Calculated properties

Crystal  Symmetry  Case  Theory  Remark  Result  experiment
Ga3Al2PAs4  P1  neutral As vacancy (site 1 of 4), 30-atom cell  HSE06 hybrid DFT  doubtful: a hybrid seldom loses a moment, so this one has probably kept a false state from its start  calculated largest gap near E<sub>F</sub> 0.814 eV; calculated occupied-unoccupied gap 0.000 eV; net spin magnetic moment per cell 0.000 Bohr magnetons; maximum local spin moment 0.000 Bohr magnetons  -
Sr2HFCl2  P-4m2  Br substituting for Cl, 1 in 16  r2SCAN meta-GGA  -  calculated largest gap near E<sub>F</sub> 4.889 eV; calculated occupied-unoccupied gap 4.889 eV  -
Ga<sub>8</sub>TeSe<sub>5</sub>S<sub>2</sub>  #1  germanium substitutional on gallium (site 6 of 8), substituted fraction x = 1/16  HSE06+D3(BJ)  -  calculated largest gap near E<sub>F</sub> 0.357 eV; calculated occupied-unoccupied gap 0.000 eV  -
MgCd4Zn2Te7  Imm2  neutral Mg-on-Zn antisite (site 1 of 2), 28-atom cell  HSE06 hybrid DFT  -  calculated largest gap near E<sub>F</sub> 1.922 eV; calculated occupied-unoccupied gap 1.922 eV  -
ScInN<sub>2</sub>  #115  neutral scandium vacancy, 32-site supercell  M11  -  calculated largest gap near E<sub>F</sub> 4.407 eV; calculated occupied-unoccupied gap 4.407 eV; net spin magnetic moment per cell 3 Bohr magnetons; maximum local spin moment 0.479 Bohr magnetons  -
3R-CuCNS  -  iodine substitutional on sulfur, substituted fraction x = 1/8  r2SCAN0  -  calculated largest gap near E<sub>F</sub> 2.901 eV; calculated occupied-unoccupied gap 2.901 eV; net spin magnetic moment per cell 1 Bohr magnetons; maximum local spin moment 0.471 Bohr magnetons  undoped CuCNS (beta, hexagonal (rhombohedral), R3m): band gap = 3.6 eV (powder, UV-visible absorption)
Ruddlesden-Popper barium orthostannate  #139  rhenium substitutional on tin, substituted fraction x = 1/5  r2SCAN meta-GGA  -  calculated largest gap near E<sub>F</sub> 1.950 eV; calculated occupied-unoccupied gap 1.504 eV  -
RbNaMg<sub>2</sub>P<sub>2</sub>  #99  arsenic substitutional on phosphorus (site 2 of 2), 6.25% As substitution  DFT (PBEsol)  -  calculated largest gap near E<sub>F</sub> 1.192 eV; calculated occupied-unoccupied gap 1.192 eV  -
MgMo<sub>3</sub>S<sub>4</sub>  #2  scandium substitutional on magnesium, substituted fraction x = 1/4  r2SCAN+D3(BJ)  -  calculated largest gap near E<sub>F</sub> 0.936 eV; calculated occupied-unoccupied gap 0.027 eV  -
BiTaO4  P-1  Hf substituting for Ta (site 2 of 2), 1 in 4  HSE06 hybrid DFT  -  calculated largest gap near E<sub>F</sub> 2.875 eV; calculated occupied-unoccupied gap 0.831 eV; net spin magnetic moment per cell 1 Bohr magnetons; maximum local spin moment 0.238 Bohr magnetons  undoped BiTaO4 (P-1): band gap = 2.77 eV (powder, UV-visible diffuse reflectance)
TlSbTeO<sub>6</sub>  #149  neutral interstitial xenon, 27-site supercell  HSE06 hybrid DFT  -  calculated largest gap near E<sub>F</sub> 2.870 eV; calculated occupied-unoccupied gap 2.870 eV  -
TlAsSe3  P21  neutral Se-on-As antisite, 40-atom cell  HSE06 hybrid DFT  -  calculated largest gap near E<sub>F</sub> 0.868 eV; calculated occupied-unoccupied gap 0.000 eV  -
Cd<sub>6</sub>S<sub>5</sub>Se  #157  neutral cadmium vacancy (site 2 of 3), 36-site supercell  DD-RSH-CAM  -  calculated largest gap near E<sub>F</sub> 1.493 eV; maximum local spin moment 0.462 Bohr magnetons  -
tavorite LiFeSO<sub>4</sub>F  -  neutral lithium vacancy, 32-site supercell  HISS  doubtful  calculated largest gap near E<sub>F</sub> 3.288 eV  -
beta-zinc diphosphide  #14  silver substitutional on zinc (site 2 of 2), substituted fraction x = 1/16  HSE06 hybrid DFT  -  calculated largest gap near E<sub>F</sub> 1.316 eV; calculated occupied-unoccupied gap 0.000 eV  undoped ZnP2 (beta, monoclinic, P21/c): band gap = 1.6 eV (exciton optical spectroscopy)
C2NH8Br  P21/m  -  GW (G0W0 from r2SCAN)  -  calculated largest gap near E<sub>F</sub> 7.766 eV; calculated occupied-unoccupied gap 7.766 eV  -
VOF (vanadium(III) oxyfluoride)  #92  neutral vanadium vacancy, 24-site supercell  HSE06 hybrid DFT  -  calculated largest gap near E<sub>F</sub> 1.670 eV; calculated occupied-unoccupied gap 1.670 eV; net spin magnetic moment per cell 11 Bohr magnetons; maximum local spin moment 1.628 Bohr magnetons  -
chalcopyrite AgInS2  I-42d  Rh substituting for Ag, 25% Rh  r2SCAN0  -  calculated largest gap near E<sub>F</sub> 1.764 eV; calculated occupied-unoccupied gap 1.764 eV; net spin magnetic moment per cell 2 Bohr magnetons; maximum local spin moment 1.530 Bohr magnetons  undoped AgInS2 (chalcopyrite, I-42d): band gap = 1.87 eV (direct)
scheelite-type scandium vanadate  -  indium substitutional on scandium, substituted fraction x = 1/4  GW (G0W0 from r2SCAN)  -  calculated largest gap near E<sub>F</sub> 3.982 eV; calculated occupied-unoccupied gap 3.982 eV  undoped ScVO4 (I41/amd): optical gap = 3.49 eV (77 K, lowest band of the luminescence excitation spectrum)
In<sub>4</sub>Ga<sub>3</sub>N<sub>7</sub>  #8  -  HSE06 hybrid DFT  -  calculated largest gap near E<sub>F</sub> 1.042 eV; calculated occupied-unoccupied gap 1.042 eV  -
InGa<sub>3</sub>Te<sub>2</sub>Se<sub>2</sub>  #160  iron substitutional on gallium (next to 1 Ga and 3 Se), substituted fraction x = 1/12  DSH  -  calculated largest gap near E<sub>F</sub> 0.356 eV; calculated occupied-unoccupied gap 0.356 eV; net spin magnetic moment per cell 5 Bohr magnetons; maximum local spin moment 3.990 Bohr magnetons  -
Sc<sub>2</sub>InAl<sub>2</sub>N<sub>5</sub>  #44  -  HSE06 hybrid DFT  -  calculated largest gap near E<sub>F</sub> 2.588 eV; calculated occupied-unoccupied gap 2.588 eV  -
Hg<sub>3</sub>ZrS<sub>2</sub>Cl<sub>6</sub>  #14  neutral chlorine on the sulfur site, 48-site supercell  CAM-B3LYP  doubtful  calculated largest gap near E<sub>F</sub> 3.967 eV; calculated occupied-unoccupied gap 3.967 eV  -
Ba<sub>3</sub>MnSn<sub>2</sub>O<sub>9</sub>  #164  -  HSE06 hybrid DFT  -  calculated largest gap near E<sub>F</sub> 1.824 eV; calculated occupied-unoccupied gap 1.824 eV; maximum local spin moment 2.959 Bohr magnetons  -
KNiAu<sub>3</sub>C<sub>6</sub>N<sub>6</sub>  #149  -  DFT (PBEsol)  doubtful: it relaxed to a cell whose proportions differ from the given one's by over 8%  calculated largest gap near E<sub>F</sub> 1.507 eV; calculated occupied-unoccupied gap 1.507 eV  -
Rb<sub>2</sub>K<sub>2</sub>RhO<sub>4</sub>  #12  -  SOGGA11  -  calculated largest gap near E<sub>F</sub> 0.460 eV; calculated occupied-unoccupied gap 0.460 eV  -
ilmenite CdSnO3  R-3  neutral Cd interstitial, 40-atom cell  BEEF-vdW  -  calculated largest gap near E<sub>F</sub> 1.013 eV; calculated occupied-unoccupied gap 0.000 eV  undoped CdSnO3 (ilmenite, R-3): band gap = 3.07 eV
scheelite calcium tungstate  -  -  DFT-LDA  -  calculated largest gap near E<sub>F</sub> 4.146 eV; calculated occupied-unoccupied gap 4.146 eV  -
LiSrCrF<sub>6</sub>  #149  neutral fluorine self-interstitial, 27-site supercell  HSE06 hybrid DFT  doubtful  calculated largest gap near E<sub>F</sub> 2.962 eV  -
In<sub>2</sub>Ga<sub>2</sub>Al<sub>3</sub>Sb<sub>7</sub>  #1  neutral gallium on the indium site (site 1 of 2), 28-site supercell  HSE03  -  calculated largest gap near E<sub>F</sub> 0.916 eV; calculated occupied-unoccupied gap 0.916 eV  -
Cr2 Mn1 O8 Sr1  P-3, trigonal  vanadium substituting for Cr, 1/6 substitution  DFT (PBEsol)  not the ground state; doubtful  calculated largest gap near E<sub>F</sub> 0.806 eV  -
stannite Cu2CdSiTe4  I-42m  Se substituting for Te, 1 in 16  DD-RSH-CAM+SOC  -  calculated largest gap near E<sub>F</sub> 1.161 eV; calculated occupied-unoccupied gap 1.161 eV  -